{"compound": "arsenopyrite-type RuSbS", "method": "PET-OMAD-S (machine-learned potential)", "atomic volume [Å³ per atom]": 18.1}
{"compound": "BaYB2O6", "space_group": "R-3", "method": "MACE-MPA-0 (machine-learned potential)", "atomic volume [Å³ per atom]": 14.9}
{"compound": "Mg4PdAu3Al2", "space_group": "C2, monoclinic", "method": "r2SCAN", "atomic volume [Å³ per atom]": 18.4}
{"compound": "chalcopyrite AgInSe2", "space_group": "I-42d", "method": "r2SCANh", "theoretical E_g^dir [eV]": 0.922, "experimental value": "band gap = 1.24 eV (chalcopyrite, 300 K)"}
{"compound": "In3Ga2As4Bi", "space_group": "R3m, rhombohedral", "method": "r2SCAN", "theoretical density [g/cm3]": 5.891, "mean nearest-neighbor separation [Å]": 2.568, "unit cell dimension a [Å]": 4.273, "c-axis length [Å]": 53.08, "mean distance d_avg of the 4 nearest atoms from the Bi site [Å]": 2.833}
{"compound": "Ba2AuAl2", "space_group": "R-3m, rhombohedral", "method": "optB88-vdW", "remark": "doubtful", "electronic DOS in a window of about ±0.2 eV centered on the Fermi energy [states/eV per atom]": 0.783}
{"compound": "rocksaline MgMoN2", "system": "-0.8% strain applied along the [11-20] axis", "method": "BLYP", "theoretical electronic band gap [eV]": 0.83}
{"compound": "Mn2InGe", "space_group": "P4/mmm, tetragonal", "method": "HSE06", "remark": "doubtful: it relaxed to a cell whose proportions differ from the given one's by over 8%", "elastic constant C13 [GPa]": 37.51, "elastic constant C33 [GPa]": 130.6, "elastic constant C44 [GPa]": 10.83, "maximum site-projected spin moment [μB]": 4.441, "isotropic Poisson ratio (VRH)": 0.361, "v_L (polycrystal) [km s⁻¹]": 3.713}
{"compound": "Ta2W2Mo", "space_group": "I4mm, tetragonal", "method": "PBEsol", "elastic constant C33 [GPa]": 440.2, "elastic constant C44 [GPa]": 99.06, "isotropic Poisson ratio (VRH)": 0.320, "v_L (polycrystal) [km s⁻¹]": 4.968, "v_t (polycrystal) [km s⁻¹]": 2.559, "Debye temperature Θ_D from the average sound velocity [K]": 336.7}
{"compound": "KLiSe6At2", "space_group": "R3, rhombohedral", "method": "r2SCAN", "theoretical density [g/cm3]": 4.144, "mean nearest-neighbor separation [Å]": 2.690, "unit cell dimension a [Å]": 7.010, "c-axis length [Å]": 26.55, "mean distance d_avg of the 6 nearest atoms from the Li site [Å]": 2.895}
{"compound": "magnesium aluminum oxide spinel", "system": "under biaxial strain of -1.6% in the (111) plane", "method": "HSE06", "theoretical E_g^dir [eV]": 7.392}
{"compound": "Ag3As11", "space_group": "Cm, monoclinic", "system": "under biaxial strain of +1% in the (001) plane", "method": "PBEsol", "remark": "without LO-TO splitting", "ω_max(Γ) [cm-1]": 267}
{"compound": "AuPd2In", "space_group": "P4/mmm, tetragonal", "method": "PET-MAD-S 1.6 (machine-learned potential)", "formation energy per atom [eV per atom]": -0.46}
{"compound": "ZrMo2AlN4", "space_group": "P3m1, trigonal", "method": "r2SCAN", "formation energy per atom [eV per atom]": -0.75}
{"compound": "HfSn3S8", "space_group": "R-3m, rhombohedral", "method": "r2SCAN", "remark": "without LO-TO splitting", "ω_max(Γ) [cm-1]": 337}
{"compound": "Ag2AsGaO4", "space_group": "P-3m1, trigonal", "system": "using the Ag2InGaO4 cell parameters", "method": "HSE06", "remark": "without LO-TO splitting", "ω_max(Γ) [cm-1]": 661}
{"compound": "Ca4As2ClI", "space_group": "R-3m, rhombohedral", "method": "LDA", "electron band mass [m_e]": 0.40}
{"compound": "ZrNi6Si4", "space_group": "P-6m2", "method": "r2SCAN", "min. optical phonon freq. at Γ (imag. as negative) [cm-1]": 112.0}
{"compound": "titanium monosilicide (TiSi)", "space_group": "Cmcm, orthorhombic", "method": "PET-OMAD-S (machine-learned potential)", "bulk modulus K [GPa]": 144}
{"compound": "Rh5Cd", "space_group": "P4/mmm, tetragonal", "system": "-1.2% strain applied along the [110] axis", "method": "TASK", "electronic DOS in a window of about ±0.2 eV centered on the Fermi energy [states/eV per atom]": 1.218}
{"compound": "CaRu2Al3", "space_group": "P4/mmm, tetragonal", "method": "OFR2", "formation energy per atom [eV per atom]": -0.48}
{"compound": "CuHgGaTe3", "space_group": "Cm, monoclinic", "method": "LDA", "remark": "doubtful: it includes the strain energy of another functional's geometry", "formation energy per atom [eV per atom]": -0.19}
{"compound": "W4GeSi7", "space_group": "Pmm2", "method": "SevenNet-l3i5 (machine-learned potential)", "G_VRH [GPa]": 96.32, "polycrystalline Young's modulus (Hill) [GPa]": 251.8, "isotropic Poisson ratio (VRH)": 0.307, "v_L (polycrystal) [km s⁻¹]": 5.893, "v_t (polycrystal) [km s⁻¹]": 3.109, "Debye temperature Θ_D from the average sound velocity [K]": 429.9}
{"compound": "Rb2SnGeSbBi", "space_group": "Cm, monoclinic", "method": "PET-OMat-S+D3(BJ) (machine-learned potential)", "bulk modulus K [GPa]": 24}
{"compound": "powellite (calcium molybdenum oxide)", "system": "under biaxial strain of +1% in the (110) plane", "method": "r2SCAN", "E_strain [meV/atom]": 1.152, "mean in-plane stress σ_∥ (positive = tensile) [GPa]": 1.418}
{"compound": "Lu3N2", "space_group": "P-3m1, trigonal", "method": "r2SCAN", "theoretical electronic band gap [eV]": 0.00}
{"compound": "Ag2Al2S3Se", "space_group": "C2, monoclinic", "method": "PBEsol", "orientationally averaged effective hole mass (harmonic average) [m_e]": 0.556, "G_VRH [GPa]": 19.87, "polycrystalline Young's modulus (Hill) [GPa]": 54.48, "isotropic Poisson ratio (VRH)": 0.371, "v_L (polycrystal) [km s⁻¹]": 4.745}
{"compound": "RbPN2", "space_group": "Fd-3m, cubic", "method": "MACE-MPA-0 (machine-learned potential)", "remark": "without LO-TO splitting", "ω_max(Γ) [cm-1]": 1152}
{"compound": "wurtzite GaN", "space_group": "P63mc", "system": "+2.4% uniaxial strain along [1-100]", "method": "Stillinger-Weber (force field)", "atomic volume [Å³ per atom]": 11.6, "experimental value": "unstrained GaN (P63mc): volume = 11.52 Å³/atom (diffraction)"}
{"compound": "V3Mo2", "space_group": "R-3m, rhombohedral", "system": "P = 3 GPa", "method": "AM05", "electronic DOS in a window of about ±0.2 eV centered on the Fermi energy [states/eV per atom]": 0.849}
{"compound": "Ag2HgSiS3Se", "space_group": "Cm, monoclinic", "method": "SOGGA", "electron band mass [m_e]": 0.14}
{"compound": "γ′-TiCo3", "system": "under biaxial strain of +1.2% in the (110) plane", "method": "LAK", "remark": "doubtful", "net spin moment [μB/atom]": 0.71}